Computed values

Compound	Space group	Theory	Result	measured
tetragonal PaCl<sub>4</sub>	I4<sub>1</sub>/amd, no. 141	r2SCAN+rVV10	band gap pressure coefficient -14.8 meV/GPa; calculated dE_g/d ln V 0.55 eV; calculated change in the smallest direct energy gap per unit volumetric strain 0.41 eV; normalized volume derivative of the magnetic moment, (V/M)(dM/dV) 0.13; hydrostatic bulk modulus 37.0 GPa	-
C10H14CoN8O2	P-1	r2SCAN+rVV10	band gap pressure coefficient -22.6 meV/GPa; calculated dE_g/d ln V 0.34 eV; calculated change in the smallest direct energy gap per unit volumetric strain 0.22 eV; normalized volume derivative of the magnetic moment, (V/M)(dM/dV) 0.01; hydrostatic bulk modulus 14.9 GPa	-
orthorhombic In<sub>2</sub>TeO<sub>6</sub>	Pnnm, no. 58	DFT (r2SCAN)	band gap pressure coefficient 51.6 meV/GPa; calculated dE_g/d ln V -5.58 eV; calculated change in the smallest direct energy gap per unit volumetric strain -5.58 eV; hydrostatic bulk modulus 108 GPa	-
monoclinic LaSiP<sub>3</sub>	P2<sub>1</sub>/c, no. 14	DFT (r2SCAN)	band gap pressure coefficient -36.5 meV/GPa; calculated dE_g/d ln V 2.28 eV; calculated change in the smallest direct energy gap per unit volumetric strain 0.58 eV; hydrostatic bulk modulus 62.5 GPa	-
PBr7	Pnma	r2SCAN+rVV10	band gap pressure coefficient -197 meV/GPa; calculated dE_g/d ln V 2.13 eV; calculated change in the smallest direct energy gap per unit volumetric strain 2.09 eV; hydrostatic bulk modulus 10.8 GPa	-
orthorhombic BaMnS<sub>3</sub>	Pnma, no. 62	DFT (r2SCAN)	band gap pressure coefficient -50.3 meV/GPa; calculated dE_g/d ln V 2.26 eV; calculated change in the smallest direct energy gap per unit volumetric strain 2.26 eV; normalized volume derivative of the magnetic moment, (V/M)(dM/dV) 0.37; hydrostatic bulk modulus 44.9 GPa	-
monoclinic RbVO(P<sub>2</sub>O<sub>7</sub>)	P2<sub>1</sub>/c, no. 14	DFT (r2SCAN)	band gap pressure coefficient 54.9 meV/GPa; calculated dE_g/d ln V -1.14 eV; calculated change in the smallest direct energy gap per unit volumetric strain -1.15 eV; hydrostatic bulk modulus 20.7 GPa	-
CuInTeO6	P42nm	DFT (r2SCAN)	band gap pressure coefficient 25.5 meV/GPa; calculated dE_g/d ln V -4.56 eV; calculated change in the smallest direct energy gap per unit volumetric strain -4.87 eV; normalized volume derivative of the magnetic moment, (V/M)(dM/dV) -0.09; hydrostatic bulk modulus 179 GPa	-
Ag3ZrF7	Cm	DFT (r2SCAN)	band gap pressure coefficient -62.0 meV/GPa; calculated dE_g/d ln V 2.39 eV; calculated change in the smallest direct energy gap per unit volumetric strain 1.47 eV; hydrostatic bulk modulus 38.5 GPa	-
hexagonal Pt<sub>3</sub>IrO<sub>8</sub>	P6<sub>3</sub>mc, no. 186	DFT (r2SCAN)	band gap pressure coefficient -3.0 meV/GPa; calculated dE_g/d ln V 0.42 eV; calculated change in the smallest direct energy gap per unit volumetric strain 0.53 eV; normalized volume derivative of the magnetic moment, (V/M)(dM/dV) -0.22; hydrostatic bulk modulus 142 GPa	-
triclinic K<sub>2</sub>Au<sub>2</sub>SnS<sub>4</sub>	P-1, no. 2	r2SCAN+rVV10	band gap pressure coefficient -17.8 meV/GPa; calculated dE_g/d ln V 0.40 eV; calculated change in the smallest direct energy gap per unit volumetric strain 0.48 eV; hydrostatic bulk modulus 22.8 GPa	-
triclinic La<sub>3</sub>Y<sub>5</sub>O<sub>12</sub>	P1, no. 1	DFT (r2SCAN)	band gap pressure coefficient 9.4 meV/GPa; calculated dE_g/d ln V -1.26 eV; calculated change in the smallest direct energy gap per unit volumetric strain -2.39 eV; hydrostatic bulk modulus 134 GPa	-
triclinic C<sub>12</sub>H<sub>26</sub>Br<sub>2</sub>N<sub>2</sub>O<sub>2</sub>	P-1, no. 2	r2SCAN+rVV10	band gap pressure coefficient 215 meV/GPa; calculated dE_g/d ln V -2.37 eV; calculated change in the smallest direct energy gap per unit volumetric strain -2.37 eV; hydrostatic bulk modulus 11.0 GPa	-
cubic Ca<sub>6</sub>RuO<sub>8</sub>	Fm-3m, no. 225	DFT (r2SCAN)	band gap pressure coefficient -7.9 meV/GPa; calculated dE_g/d ln V 0.89 eV; calculated change in the smallest direct energy gap per unit volumetric strain 0.78 eV; normalized volume derivative of the magnetic moment, (V/M)(dM/dV) 0.06; hydrostatic bulk modulus 113 GPa	-
orthorhombic GdY<sub>7</sub>O<sub>12</sub>	I2<sub>1</sub>2<sub>1</sub>2<sub>1</sub>, no. 24	DFT (r2SCAN)	band gap pressure coefficient 17.8 meV/GPa; calculated dE_g/d ln V -2.64 eV; calculated change in the smallest direct energy gap per unit volumetric strain -3.05 eV; normalized volume derivative of the magnetic moment, (V/M)(dM/dV) 0.02; hydrostatic bulk modulus 148 GPa	-
trigonal SrVAsO<sub>6</sub>	P-31c, no. 163	DFT (r2SCAN)	band gap pressure coefficient 9.1 meV/GPa; calculated dE_g/d ln V -0.98 eV; calculated change in the smallest direct energy gap per unit volumetric strain -1.04 eV; hydrostatic bulk modulus 107 GPa	-
Ca2Mn3O8	C2/m	r2SCAN+U	band gap pressure coefficient 18.6 meV/GPa; calculated dE_g/d ln V -2.66 eV; calculated change in the smallest direct energy gap per unit volumetric strain -2.44 eV; normalized volume derivative of the magnetic moment, (V/M)(dM/dV) 0.42; hydrostatic bulk modulus 143 GPa	bulk modulus 130 GPa (monoclinic layered, 120 K, high-pressure neutron powder diffraction)
orthorhombic V<sub>2</sub>MoO<sub>8</sub>	Cmm2, no. 35	r2SCAN+rVV10	band gap pressure coefficient -57.9 meV/GPa; calculated dE_g/d ln V 4.31 eV; calculated change in the smallest direct energy gap per unit volumetric strain 2.57 eV; hydrostatic bulk modulus 74.5 GPa	-
trigonal MgScInBr<sub>6</sub>	P312, no. 149	r2SCAN+rVV10	band gap pressure coefficient -313 meV/GPa; calculated dE_g/d ln V 5.43 eV; calculated change in the smallest direct energy gap per unit volumetric strain 5.53 eV; hydrostatic bulk modulus 17.4 GPa	-
Ca4PNSe	Cmcm	DFT (r2SCAN)	band gap pressure coefficient -46.2 meV/GPa; calculated dE_g/d ln V 2.78 eV; calculated change in the smallest direct energy gap per unit volumetric strain 2.44 eV; hydrostatic bulk modulus 60.2 GPa	-
double perovskite Ba<sub>2</sub>CaTeO<sub>6</sub>	-	DFT (r2SCAN)	band gap pressure coefficient 75.3 meV/GPa; calculated dE_g/d ln V -8.86 eV; calculated change in the smallest direct energy gap per unit volumetric strain -8.86 eV; hydrostatic bulk modulus 118 GPa	-
tetragonal SrLa<sub>4</sub>ON<sub>4</sub>	I4/m, no. 87	DFT (r2SCAN)	band gap pressure coefficient -37.7 meV/GPa; calculated dE_g/d ln V 4.42 eV; calculated change in the smallest direct energy gap per unit volumetric strain 3.55 eV; hydrostatic bulk modulus 117 GPa	-
monoclinic Cs<sub>3</sub>LaBr<sub>6</sub>	C2/c, no. 15	r2SCAN+rVV10	band gap pressure coefficient -39.6 meV/GPa; calculated dE_g/d ln V 0.58 eV; calculated change in the smallest direct energy gap per unit volumetric strain 0.54 eV; hydrostatic bulk modulus 14.7 GPa	-
Cs3Fe2S4	Pnma	r2SCAN+rVV10	band gap pressure coefficient 2.7 meV/GPa; calculated dE_g/d ln V -0.07 eV; calculated change in the smallest direct energy gap per unit volumetric strain -0.22 eV; normalized volume derivative of the magnetic moment, (V/M)(dM/dV) 0.10; hydrostatic bulk modulus 25.6 GPa	-